First-principles data

Crystal  Space group  Case  experiment  Method  Remark  Result
K3TaSeTe3  #160  -  -  hybrid DFT (HSE06)  -  electron effective mass 0.97 m₀
dysprosium aluminum oxide (Dy6Al2O)  #225  -  -  DFT (PBEsol)  -  density of states N(E) averaged over approximately E_F ± 0.2 eV 3.783 states/eV per atom; spin polarization around the Fermi energy -81.43 %; maximum atom-resolved spin moment 4.609 μ_B
Pb4GeS4Se  #160  -  -  DFT (PBEsol)  -  formation energy from the elements -0.48 eV per atom
layered hexagonal MgMoN2  -  +1.5% (0001) biaxial strain  -  DFT (PBEsol)  -  lattice strain perpendicular to the (0001) planes -0.503 %
iron gold arsenide (FeAuAs4)  #10  -  -  SevenNet-l3i5 (machine-learned potential)  doubtful: it relaxed to a cell whose proportions differ from the given one's by over 8%  bulk elastic modulus 115 GPa
beta-BaHfP2O8  -  -  -  MACE-MPA-0+D3(BJ) (machine-learned potential)  -  bulk elastic modulus 68 GPa
Co2Cu2NiAl5 intermetallic  #2  -  -  SOGGA  doubtful: it includes the strain energy of another functional's geometry  formation energy from the elements -0.46 eV per atom
cadmium tin bromide (CdSnBr6)  #143  -  -  HSE03  doubtful: it includes the strain energy of another functional's geometry  energy relative to the ordered R-3 structure 18.43 meV atom⁻¹
lithium oxide (LiO)  #194  B4-type starting model  -  DFT (r2SCAN)  -  volume per atom 9.3 A^3/atom
CdZn6Se7  R3m  +1.5% biaxial strain in the (0001) plane  -  DFT (r2SCAN)  -  volume per atom 24.0 A^3/atom
Ga2S2Te  #109  -3% (110) biaxial strain  -  SevenNet-0 (machine-learned potential)  -  energy relative to the unstrained structure 5.410 meV atom⁻¹; average in-plane stress (tensile positive) -1.116 GPa
VCo3  Pm-3m  +0.8% biaxial strain in the (001) plane  unstrained VCo3 (P6/mmm): volume = 11.21 Å³/atom (diffraction)  DFT (r2SCAN)  -  volume per atom 10.6 A^3/atom
Fe7Co intermetallic  #139  -  -  DFT (PBEsol)  -  bulk elastic modulus 205 GPa
Fr2AsOF5  #107  at p = 4.5 GPa  -  hybrid DFT (HSE06)  -  a-axis lattice constant 6.070 angstrom; cell length c 9.224 angstrom; crystallographic density D_x 6.174 g/cm³; mean nearest-neighbor separation 2.047 angstrom; longest center-to-vertex distance in the As coordination polyhedron 1.799 angstrom; ΔV/V_0 -16.73 %
ordered MoSSe0.5Te0.5  -  free-standing 2D crystal  -  hybrid DFT (HSE06)  -  a-axis lattice constant 3.270 angstrom; unit-cell parameter b 5.632 angstrom; mean nearest-neighbor separation 2.455 angstrom; vertical distance between the top and bottom atoms 3.509 angstrom; smallest first-neighbour distance of tellurium 2.687 angstrom; longest center-to-vertex distance in the Te coordination polyhedron 2.691 angstrom
barium iridium oxide (Ba2IrO6)  #225  +4.5% (110) biaxial strain  -  hybrid DFT (HSE06)  doubtful: the cell isn't fully relaxed  density of states N(E) averaged over approximately E_F ± 0.2 eV 0.562 states/eV per atom; energy relative to the unstrained structure 15.90 meV atom⁻¹; average in-plane stress (tensile positive) 3.736 GPa
Hf3BN2  Immm  -  -  SOGGA  -  formation energy from the elements -1.58 eV per atom
magnesium chromium gallium oxide (MgCrGaO4)  #74  -  -  DFT (r2SCAN)  not the ground state  magnetic moment per atom 0.43 μB/atom
Sr2LuSbO6  #12  -  -  DFT (r2SCAN)  -  theoretical band gap E_g 4.29 eV
K2MnI6  Fm-3m  -  -  PBEsol+SOC  -  maximum atom-resolved spin moment 3.359 μ_B; maximum absolute m_orb over all atomic sites 0.095 μ_B
PuH3  P63/mmc  -  -  DFT (PBEsol)  -  volume per atom 9.6 A^3/atom
FeCo5  Cmmm  -  -  MACE-MPA-0 (machine-learned potential)  -  bulk elastic modulus 166 GPa
barium lanthanum copper sulfide (BaLa2CuS5)  #140  -  -  DFT (r2SCAN)  -  crystallographic density D_x 4.955 g/cm³; mean nearest-neighbor separation 2.594 angstrom; a-axis lattice constant 7.942 angstrom; cell length c 13.58 angstrom; mean Cu-site bond distance (CN = 4) 2.260 angstrom
C2H8CaN2O4Te2  #14  at p = 8 GPa  -  DFT (r2SCAN)  -  harmonic mean of the directional hole effective masses 1.506 m₀
ordered Ge0.5Si0.5O2  #113  +0.8% (001) biaxial strain  -  AM05  -  electron effective mass 0.36 m₀
ordered LaPd2Ga0.5Al1.5  #115  -  -  hybrid DFT (HSE06)  -  theoretical band gap E_g 0.00 eV
titanium niobium nitride (TiNbN2)  #166  -  -  DFT (r2SCAN)  -  density of states N(E) averaged over approximately E_F ± 0.2 eV 0.413 states/eV per atom; Fermi velocity averaged over the Fermi surface 7.313 10⁵ m/s
HfMnPtRh intermetallic  #216  -  -  DFT (r2SCAN)  -  density of states N(E) averaged over approximately E_F ± 0.2 eV 0.641 states/eV per atom; Fermi velocity averaged over the Fermi surface 5.241 10⁵ m/s; spin polarization around the Fermi energy -15.66 %; maximum atom-resolved spin moment 4.152 μ_B
yttrium silver selenide (YAgSe2)  #113  -  -  DFT (PBEsol)  -  formation energy from the elements -1.23 eV per atom
tungsten arsenide (WAs)  #62  -  -  DFT (PBEsol)  -  Debye temperature from elastic constants 340.3 K
Magnéli phase W10O29  -  -  volume = 13.67 Å³/atom (diffraction)  HISS  doubtful: the cell isn't fully relaxed  volume per atom 13.5 A^3/atom
barium gallium germanide (Ba3Ga4Ge2)  #12  +0.75% (001) biaxial strain  -  DFT (r2SCAN)  -  volume per atom 28.4 A^3/atom